orthorhombic Ho-Pt-Cd compound Ho2Pt2Cd3(1 3 1) surface (space group Cmmm)
functional: DFT (r2SCAN)
specific surface energy: 0.96 J/m^2

tetragonal cesium platinum phosphide CsPt2P2(1 0 1) surface (space group I4/mmm)
functional: DFT (r2SCAN)
remark: perhaps lowered by a distortion
specific surface energy: 0.24 J/m^2

Mn2Ga5 (space group P4/mbm)
functional: Meep, on r2SCAN
wire-grid polarisation extinction ratio for 365 nm light: 36.4 dB
pass-axis transmittance of the wire grid at 365 nm: 64 %

orthorhombic Sc-Sn compound Sc3Sn7 (space group Cmmm)
functional: DFT (r2SCAN)
width of the energy window where the principal components of Re ε differ in sign: 0.00 eV
CIELAB chroma C*_ab: 1
lightness L*: 84
colour coordinate a*: 1
colour coordinate b*: 0.0
plasma energy (minimum over polarisation directions): 2.86 eV

BaMg2Sb2 (space group P-3m1)
functional: r2SCAN+rVV10
V/N: 32.1 Å³ per atom
measured: volume 31.92 Å³/atom (diffraction)

orthorhombic barium copper selenide BaCu3Se3(0 0 1) surface (space group Immm)
functional: DFT (r2SCAN)
specific surface energy: 0.42 J/m^2

trigonal Ti3TaGe2C2 (space group P3m1)
functional: the Boltzmann equation for a metal (on r2SCAN's electron-phonon coupling, with PBEsol's spin-orbit correction)
electron mean free path λ at 300 K (r2SCAN, with any SOC correction): 7.1 nm
phonon-limited electrical resistivity at 300 K (r2SCAN, including any spin-orbit correction): 19.02 μΩ-cm
300 K resistivity of 8-nm-wide square nanowires from r2SCAN, corrected for spin-orbit interaction where applicable: 25.7 μΩ-cm
electron momentum relaxation time at 300 K (Drude model): 11.19 fs
resistivity along the most resistive direction divided by that along the least resistive (r²SCAN, any spin-orbit correction included): 2.02
electrical resistivity due to phonon scattering at 300 K in the direction of highest conductivity (r²SCAN plus any spin-orbit coupling correction): 15.81 μΩ-cm

monoclinic nickel rhodium selenide NiRh2Se4 (space group C2/m)
functional: r2SCAN+rVV10
V/N: 18.0 Å³ per atom
measured: volume 17.74 Å³/atom (diffraction)

double perovskite Sr2InOsO6
functional: DFT (r2SCAN)
site magnetic moment (max.): 1.38 μ_B
μ_0M: 0.00 T
ferromagnetic stabilization energy relative to the lowest competing magnetic order: -14 meV per magnetic atom
measured: ordered moment 1.77 μB (powder, for Os, neutron diffraction)

orthorhombic lithium cobalt fluoride Li2CoF4 (space group Imma)
functional: r2SCAN+U
thermal-conductivity-weighted median phonon mean free path Λ_50 at 300 K (Boltzmann transport, r2SCAN with Hubbard U): 19.7 nm
four-phonon contribution to the total scattering rate of heat-carrying phonons at 300 K (BTE, r2SCAN+U): 8.8 %
relative increase in r²SCAN+U κ_ph at T = 300 K with isotope scattering switched off: 0.18 %

monoclinic SrHfGeO5 (space group C2/c)
functional: hybrid DFT (HSE06)
calculated minimum direct energy gap: 5.43 eV
calculated fundamental gap including spin–orbit effects: 5.41 eV

Ruddlesden–Popper Sr3Ti2O7 (space group I4/mmm)
functional: r2SCAN+U
magnetization M: 0.00 Bohr magnetons per atom

monoclinic W2O3I4(1 0 0) surface (space group C2/m)
functional: r2SCAN+D4
workfunction: 5.06 eV

triclinic yttrium zirconium oxide Y4Zr3O12 (space group P-1)
functional: DFT (r2SCAN)
magnetization M: 0.00 Bohr magnetons per atom

orthorhombic titanium niobium carbide Ti3NbC4 (space group Cmmm)
functional: DFT (r2SCAN)
color coordinate difference a* − b*: 1.8

triclinic copper indium selenide CuIn3Se5(1 1 0) surface (space group P1)
functional: DFT (r2SCAN)
specific surface energy: 0.44 J/m^2

orthorhombic holmium iron germanide Ho3Fe4Ge4 (space group Immm)
functional: r2SCAN, for the best-conducting or the mean polarisation
remark: above a zero of ε1 at 0.47 eV that is too damped to count
lowest plasmon energy (best-conducting or mean polarization): 16.28 eV

monoclinic NaGeTaO5 (space group C2/c)
functional: hybrid DFT (HSE06)
calculated minimum direct energy gap: 5.14 eV

tetragonal magnesium mercury zinc sulfide MgHgZn2S4 (space group I-42m)
functional: r2SCANh
remark: without LO-TO splitting
highest Γ-point phonon frequency: 376 cm⁻¹

CaGd2Te4 (space group P2/m)
functional: DFT (r2SCAN)
site magnetic moment (max.): 7.03 μ_B
μ_0M: 0.00 T
ferromagnetic stabilization energy relative to the lowest competing magnetic order: -1 meV per magnetic atom

trigonal lithium rhodium sulfide LiRhS2 (space group P-3m1)
functional: DFT (r2SCAN)
magnetization M: 0.00 Bohr magnetons per atom

PtTh3Te2 (space group C2/m)
functional: Boltzmann equation in r2SCAN+rVV10
off-diagonal fraction κ_OD/κ_L at 300 K (BTE, r2SCAN): 2.73 %
average frequency-normalised phonon linewidth at 300 K (Boltzmann transport, r2SCAN): 0.67 %

orthorhombic Hf-Zr-Pb compound Hf2ZrPb(1 3 0) surface (space group Cmcm)
functional: DFT (r2SCAN)
workfunction: 3.72 eV

BaLaGaO4 (space group P212121)
functional: DFT (r2SCAN)
lattice thermal conductivity along the most conductive direction at 300 K (BTE, r2SCAN): 2.09 W m-1 K-1

tetragonal hafnium tantalum nitride Hf4TaN4 (space group I4/m)
functional: r2SCAN, from the Fermi surface
⟨ω_p⟩: 3.71 eV

yavapaiite-type BaHf(PO4)2
functional: DFT (r2SCAN)
elastic shear modulus: 38 GPa
tensile modulus: 95 GPa

orthorhombic Ba4SbCl5 (space group Immm), gap: own, wavelength: 2000, thickness: 500
functional: r2SCAN with independent particles and HSEsol's gap, at 2000 nm
n at 2000 nm (for ħω < direct E_g): 2.03
refractive-index anisotropy Δn at 2000 nm (when below the direct energy gap): 0.068

HfSn2O4 (space group P42/mbc)
functional: r2SCAN+rVV10
ρ: 6.73 g cm⁻³
formation energy with respect to competing phases: 98 meV per atom
cohesive energy of the solid: 5.97 eV atom⁻¹

tetragonal BeGeP2 (space group I-42d)
functional: r2SCAN+rVV10
ΔH_f: -0.34 eV atom⁻¹

monoclinic InTeS (space group P21/c)
functional: an independent-particle absorption spectrum (r2SCAN+rVV10, shifted to HSE06's gap)
calculated absorption onset relative to the band gap: 0.61 eV
optical birefringence at 589 nm: 1.834
n(589 nm): 4.51

orthorhombic bismuth scandium telluride BiSc3Te2 (space group Immm)
functional: Meep, on r2SCAN+rVV10
wire-grid polarisation extinction ratio for 365 nm light: 22.3 dB
pass-axis transmittance of the wire grid at 365 nm: 67 %

hexagonal Lu-Hg-In compound LuHgIn (space group P63mc)
functional: DFT (PBEsol)
ρ: 11.71 g cm⁻³
formation energy with respect to competing phases: -16 meV per atom
D(E_F): 0.17 per eV per atom